Simulation summary

## MoVC2 (Pmma), +1.5% biaxial strain in the (010) plane
GGA-PBE results
calculated band gap: 0.00 eV

## RbHgF3 (Pm-3m, cubic), +1% equibiaxial strain in (001)
DFT-LDA results
calculated band gap: 0.31 eV

## TiO2-II (Pbcn, orthorhombic), -1.5% equibiaxial strain in (001)
GFN1-xTB (tight binding) results
calculated band gap: 1.96 eV
experiment: TiO2 (Pbcn): optical gap = 3.18 eV (nanostructure, roughly, taken as an indirect gap, at an unstated temperature, by EELS and diffuse reflectance, on a nanocrystalline powder)

## matlockite (PbFCl) (P4/nmm, tetragonal)
r2SCAN meta-GGA results
calculated band gap: 3.92 eV
experiment: optical gap = 4.59 eV (single crystal, transmission edge)

## 6H-SiC (P63mc)
GFN1-xTB (tight binding) results
calculated band gap: 2.27 eV
experiment: band gap = 2.86 eV (α (mainly 6H), 298 K)

## ordered Ge0.125Si0.875 (P-4m2, tetragonal), -2% equibiaxial strain in (001)
PBE0 results
calculated band gap: 1.59 eV

## ordered Mg0.5Zn0.5Se0.25Te0.75 (Fmm2, orthorhombic), -1% [100] uniaxial strain
DFT-LDA results
calculated band gap: 1.40 eV

## cubic perovskite KNbO3, -2.25% equibiaxial strain in (110)
r2SCAN meta-GGA results
calculated band gap: 1.86 eV